Within SG4, BiSbTe3 (#12) is found to have a DOS near EF (about ±0.2 eV) of 0.142 states/eV per atom. Within PBEsol, Zn3Hg3Se5Te (P3m1) is found to have a crystallographic density Dx of 6.897 g/cc, an avg. NN distance rNN of 2.535 Å, a lattice parameter a of 4.195 Å, a lattice constant c of 20.86 Å and an average distance from the Zn site to its 4 nearest neighbors of 2.517 Å. Within WC, TiFeNiAl (#216) (remark: doubtful) is found to have a magnetization M of 0.12 μB per atom. Rb2Ag2HfSe4 (C222) was studied in PET-MAD-S 1.6 (machine-learned potential), where its heat of formation equals -1.12 eV per atom. CoIr2Pd3 (#155) was studied in PBEsol, where its magnetization M equals 0.44 μB per atom. Within LDA, C20H8Cl4N2 (#14) is found to have a calculated band gap of 0.39 eV. W2TiS5Te (Cm) (+1% biaxial strain in the (001) plane) was studied in HSE06+D3, where its calculated smallest direct gap equals 0.892 eV, its elastic strain energy equals 1.159 meV per atom and its direction-averaged in-plane stress σip (positive for tension) equals 1.084 GPa. La2LuNiAl3Ge2 (#38) (uniaxially strained by +3% along [010], zero transverse strain) was studied in MACE-MPA-0 (machine-learned potential), where its elastic strain energy equals 4.630 meV per atom and its applied uniaxial stress (σ > 0 for tension) equals 2.313 GPa. Within HSE06, VNiGe (Pnma) is found to have a calculated band gap of 0.00 eV. Within r²SCAN, MgCdZn4Se6 (#156) (-2.25% strain applied along the [1-100] axis) is found to have a directionally averaged hole effective mass (harmonic mean) of 0.447 mₑ, an elastic strain energy of 2.605 meV per atom and an applied uniaxial stress (σ > 0 for tension) of -1.458 GPa. Ba4AgAuO6 (Cmcm) (at 20 GPa) was studied in sX-LDA, where its calculated smallest direct gap equals 2.765 eV. AsOF (#9) (+2% (100) biaxial strain) was studied in HSE06+D3, where its average electron effective mass equals 0.86 mₑ. Within PBEsol, MgCuGaTe3 (#8) is found to have an average electron effective mass of 0.07 mₑ. SbGaO3 (#221) was studied in mBJ (remark: doubtful), where its directionally averaged hole effective mass (harmonic mean) equals 0.442 mₑ. Ta6Mo (#139) (-3% (110) biaxial strain) was studied in EAM (force field), where its elastic strain energy equals 34.42 meV per atom and its direction-averaged in-plane stress σip (positive for tension) equals -10.97 GPa. Within PBEsol, Fe6C3N2 (R-3m) (at 6 GPa) is found to have an atomic volume of 8.7 Å3/atom. Au4Cu3In (I4/mmm) was studied in r²SCAN, where its DOS near EF (about ±0.2 eV) equals 0.327 states/eV per atom. Sb4Se3Te3 (#166) was studied in HSE06+D3(BJ) (remark: doubtful: it includes the strain energy of another functional's geometry), where its heat of formation equals -0.18 eV per atom. CuPt2AgAl4 (#65) (using the CuPt2NiAl4 cell parameters) was studied in r²SCAN, where its avg. NN distance rNN equals 2.557 Å and its average distance from the Ag site to its 8 nearest neighbors equals 2.643 Å. Within HSE06, 2H-MoTe2 (shear strain of +1.5% between the [11-20] and [0001] directions) is found to have a calculated smallest direct gap of 1.443 eV. When MoTe2 (P63/mmc) is measured, the smallest direct gap is 1.06 eV (roughly, as the A exciton's energy, at an unstated temperature, by spectroscopic ellipsometry, on exfoliated multilayer flakes). Pb3MgS4 (Pmm2) was studied in r²SCAN, where its average electron effective mass equals 0.21 mₑ. C2H6Br5SeTa (#36) was studied in r2SCAN+D3(BJ), where its atomic volume equals 19.8 Å3/atom. Au2Al2C3 (R3m) was studied in PET-OMat-S (machine-learned potential), where its atomic volume equals 13.7 Å3/atom. Cd3Be2Te5 (Imm2) was studied in PET-OMat-S (machine-learned potential), where its Voigt–Reuss–Hill shear modulus equals 19.76 GPa, its VRH Young's modulus equals 51.22 GPa, its Poisson's ratio (Voigt–Reuss–Hill average) equals 0.296, its polycrystalline longitudinal elastic wave velocity vl equals 3.535 km s⁻¹, its speed of sound (shear waves, polycrystal) equals 1.902 km s⁻¹ and its elastic Debye temperature θD equals 203.0 K.